Compound	Space group	System	Theory	Remark	Result	measured
Al5CuMn4	P4/mmm, no. 123	-	PBEsol	-	average volume per atom 12.7 Å³/atom	-
Co5Al6	Immm	-	PBEsol	-	lowest optical phonon frequency at Γ (imaginary shown as negative) 152.6 1/cm	-
Al8Cu	I4/mmm, no. 139	-	PET-OMat-S (machine-learned potential)	-	C44 27.55 GPa; Hill-averaged Poisson ratio 0.348; polycrystalline longitudinal sound velocity 5.925 km s⁻¹; vt (polycrystal) 2.863 km s⁻¹; Debye temperature derived from elastic moduli 381.8 K	-
PbSi5Sn2	Cmm2, no. 35	-	LDA	-	N(E) within ~0.2 eV of EF 0.048 states/eV per atom	-
PtAuO2	P2/m	-	r2SCAN	-	average volume per atom 14.2 Å³/atom	-
Cu2Nb2S5Se	Cm, no. 8	-	WC	-	N(E) within ~0.2 eV of EF 0.075 states/eV per atom	-
Mo3Se8W	P-6m2, no. 187	-	r2SCAN+D3(BJ)	-	ΔHf -0.71 eV per atom	-
TiTa3Co7Cu	P3m1	-	PBEsol	-	N(E) within ~0.4 eV of EF 1.340 states/eV per atom; near-EF spin polarization -8.50 %; maximum local spin moment 0.792 μ_B	-
Fe2PdPt	Pmmm, no. 47	-	AM05	doubtful: it includes the strain energy of another functional's geometry	ΔHf -0.12 eV per atom	-
Cd4O5Zn	R3m, no. 160	at 8 GPa	HSE06	-	computed Eg^dir 1.014 eV; median optical transition energy E_med 5.071 eV	Cd0.8Zn0.2O (alloy, Fm-3m): optical gap 2.52 eV (film, Optical gap)
BiO3Ru	Pm-3m, no. 221	-	vdW-DF	-	N(E) within ~0.4 eV of EF 0.832 states/eV per atom	-
InAl3P3Sb	Pmm2	-1% uniaxial strain along [001]	r2SCAN	-	average volume per atom 23.7 Å³/atom	-